Simulation summary

DFT (PBEsol) gives moissanite-6H (SiC) a volume per atom of 10.4 Å³ per atom. When SiC (P63mc) is measured, the volume is 10.36 Å³/atom (6-layer polytype, diffraction).